Computed values

| Formula | Symmetry | System | Method | Remark | Top optical phonon [cm-1] | measured |
|---|---|---|---|---|---|---|
| tetragonal Ti-Ru-Cu compound Ti2RuCu | P4mm, #99 | - | PET-OMat-S (machine-learned potential) | without LO-TO splitting | 294 | - |
| tetragonal MoTi2CN2 | I4/mmm, #139 | - | DFT-PBEsol | without LO-TO splitting | 633 | - |
| C15 Ni2La | - | - | DFT-PBEsol | without LO-TO splitting | 232 | - |
| tetragonal LiBGeO4 | I-4, #82 | (001) in-plane biaxial strain of -0.8% | DFT-PBEsol | without LO-TO splitting | 926 | - |
| L12 Ir3Zr | Pm-3m, #221 | - | DFT-PBE | without LO-TO splitting | 201 | - |
| rhombohedral dicalcium nitride | R-3m, #166 | ε_biax = +1.5% in the (0001) plane, all other strains zero | revPBE | without LO-TO splitting | 376 | - |
| rhombohedral ScY2GaN4 (scandium yttrium gallium nitride) | R-3m, #166 | - | DFT-PBEsol | without LO-TO splitting | 603 | - |
| CdHgS2 | R3m | - | PET-OMAD-S (machine-learned potential) | without LO-TO splitting | 290 | - |
| rock-salt tantalum monocarbide | - | (001) in-plane biaxial strain of -0.8% | DFT-PBEsol | without LO-TO splitting | 591 | - |
| ZrLi | Pm-3m | on the lattice of ZrRu | MACE-MPA-0 (machine-learned potential) | without LO-TO splitting | 405 | - |
| tetragonal Ti-Cu-Al compound TiCu2Al | P4mm, #99 | - | EAM (force field) | doubtful: it relaxed to a cell whose proportions differ from the given one's by over 8%; without LO-TO splitting | 263 | - |
| wurtzite zinc(II) oxide | P63mc, #186 | - | DFT-PBEsol | without LO-TO splitting | 532 | highest zone-centre phonon 552 cm⁻¹ (the silent B1 mode, at 10 K, by inelastic neutron scattering, on a single crystal) |
| AlB2-type niobium diboride | - | under 6 GPa pressure | DFT-PBEsol | without LO-TO splitting | 840 | - |
| cubic vanadium monoxide | Pm-3m, #221 | lattice parameters set to NbO values | DFT-PBEsol | without LO-TO splitting | 379 | - |
| trigonal Al-Ir-Ag-Cu compound AlIrAgCu | P3m1, #156 | - | DFT-r2SCAN | without LO-TO splitting | 383 | - |
| wurtzite GaAs | P63mc | - | DFT-PBEsol | without LO-TO splitting | 264 | GaAs (P63mc): highest zone-centre phonon 267 cm⁻¹ (nanostructure, Raman scattering at room temperature) |
| NaCl-type strontia | - | under 12 GPa pressure | DFT-PBEsol | without LO-TO splitting | 267 | SrO (Fm-3m) at ambient pressure: highest zone-centre phonon 224 cm⁻¹ |
| rock-salt SrS | Fm-3m | - | DFT-r2SCAN | without LO-TO splitting | 185 | zone-centre TO phonon 185 cm⁻¹ |
| rhombohedral AlBP2 | R3m, #160 | - | optB88-vdW | without LO-TO splitting | 693 | - |
| tetragonal W-Co-Ag compound WCo2Ag | P4/mmm, #123 | - | DFT-PBEsol | without LO-TO splitting | 270 | - |
| magnesite (MgCO3) | R-3c | - | DFT-PBEsol | without LO-TO splitting | 1448 | highest zone-centre phonon 1446 cm⁻¹ (single crystal, Raman) |
| defect chalcopyrite zinc gallium selenide | I-4, #82 | - | DFT-PBEsol | without LO-TO splitting | 254 | highest zone-centre phonon 259 cm⁻¹ (room-temperature Raman) |
| cubic lithium hydride | Fm-3m, #225 | under 20 GPa pressure | DFT (LDA) | without LO-TO splitting | 951 | LiH (Fm-3m) at ambient pressure: highest zone-centre phonon 592.4 cm⁻¹ |
| In4P3As | P-4m2 | - | DFT-PBEsol | without LO-TO splitting | 321 | - |
| rhombohedral MgZnO2 (magnesium zinc oxide) | R3m, #160 | (0001) in-plane biaxial strain of -0.75% | PET-MAD-S 1.6 (machine-learned potential) | without LO-TO splitting | 566 | - |
| rock-salt lead(II) selenide | - | - | DFT-PBEsol | without LO-TO splitting | 49 | zone-centre TO phonon 5.5 meV (rock-salt) |
| CsCl-type AuMg | - | -0.8% uniaxial strain parallel to [001] | PET-OMat-S (machine-learned potential) | without LO-TO splitting | 189 | - |
| VZr2N3 | P-3m1 | - | DFT-PBEsol | doubtful; without LO-TO splitting | 564 | - |
| trigonal Ti2HfC2N | P-3m1, #164 | - | DFT-r2SCAN | without LO-TO splitting | 674 | - |
| ScGaAl2N4 | P-42m | +3.6% biaxial strain in the (001) plane | MACE-MPA-0 (machine-learned potential) | without LO-TO splitting | 673 | - |
| tetragonal BGaAs2 | P-4m2, #115 | - | DFT-PBEsol | without LO-TO splitting | 607 | - |
| trigonal W-Nb compound W2Nb | P-3m1, #164 | lattice parameters set to W2Mo values | MACE-MPA-0 (machine-learned potential) | without LO-TO splitting | 265 | - |